Simulation summary

crystal  space group  case  functional  remark  result  lab value
Hf₂VN₃  P2/m  -  MACE-MPA-0 (machine-learned potential)  -  softest optical mode frequency at q = 0 (negative if unstable) 62.99 cm-1  -
perovskite SrTaNO2  I4/mcm  -2.4% biaxial strain in the (001) plane  PBEsol  -  length of lattice vector a 5.460 Å; lattice parameter c 8.300 Å; density 8.443 g/cm^3; average nearest-neighbor distance 2.115 Å; smallest first-neighbour distance of tantalum 1.988 Å; first-shell Ta bond distance (max.) 2.075 Å  unstrained SrTaNO2 (tetragonal perovskite, I4/mcm): a = 5.702, c = 8.054 Å
Ca2HgSb  Fm-3m  -  PBEsol  -  elastic modulus C44 21.47 GPa; Poisson's ratio (Voigt–Reuss–Hill average) 0.348; speed of sound (longitudinal, polycrystalline) 3.081 km/s; polycrystalline transverse sound velocity 1.487 km/s; θD^el 166.0 K  -
GeSe₂  Fdd2  +2.25% equibiaxial strain in (001)  PBE  -  electron effective mass 0.57 m0  -
Sn₂SbI  P6̄m2  -  r2SCAN  doubtful: differences from other cells or methods may come from unequal k-meshes, smearings or other settings  elastic modulus C44 18.18 GPa  -
Ga₄Br₇  R3̄m  -  r2SCAN  doubtful  direction-averaged hole mass mh (harmonic mean) 2.481 m0  -
YAlO₃  R32  +1.2% axial strain in the [11̄00] direction  HSE06  -  theoretical E_gap 5.85 eV  -
InAl₂As₃  P3m1  -  GW (G₀W₀@LDA)  -  theoretical Eg^dir 1.175 eV  -
TiMo2NbS8  P3m1  -  LDA  -  electronic density of states near the Fermi level (within about 0.4 eV) 0.306 states/eV per atom  -
Ga2TeSe  P-3m1  +1.2% biaxial strain in the (0001) plane  PBE+D3(BJ)  -  softest optical mode frequency at q = 0 (negative if unstable) 12.73 cm-1  -
Hf₂Zr₂C₃N  R3̄m  +2.4% equibiaxial strain in (0001)  PET-OMat-S (machine-learned potential)  -  strain energy 21.07 meV/atom; average in-plane stress (tensile positive) 10.92 GPa  -
RuSbAs  Pmn21  -  PBE  -  K0 132 GPa  -
ordered BiTe₀.₂₅Se₀.₇₅  R3̄m  -  PBEsol  -  formation enthalpy -0.17 eV per atom  -
zinc-blende BP  F-43m  -  SevenNet-l3i5 (machine-learned potential)  without LO-TO splitting  highest optical phonon frequency at Γ 600 cm-1  highest zone-centre phonon 794 cm⁻¹ (zinc blende, 300 K, Raman scattering)
Zn₂HfSnO₆  R3  -  HSE06@PBE  -  theoretical Eg^dir 4.567 eV  -
Co6TiSiGe5  P6mm  -  SevenNet-l3i5 (machine-learned potential)  without LO-TO splitting  highest optical phonon frequency at Γ 344 cm-1  -